{"compound": "orthorhombic dibarium silicate", "space_group": "Pnma", "system": "r2SCAN-optimized structure", "method": "an optimally tuned hybrid with spin-orbit coupling", "calculated Eg (direct) [eV]": 7.69}
{"compound": "chalcopyrite AgInSe2", "space_group": "I-42d", "experiment": "band gap 1.2 eV (chalcopyrite, 298 K)", "method": "PBE0", "calculated Eg (direct) [eV]": 1.56}
{"compound": "NiWO4", "space_group": "P2/c", "experiment": "NiWO4 (P2/c): smallest direct gap 3.0 eV (nanostructure, UV-Vis-NIR absorbance)", "method": "BEEF-vdW", "calculated Eg (direct) [eV]": 1.40}
{"compound": "chalcopyrite zinc germanium diarsenide", "system": "r2SCAN-optimized structure", "experiment": "band gap 1.15 eV (chalcopyrite, at Γ)", "method": "mBJ", "calculated Eg (direct) [eV]": 1.09}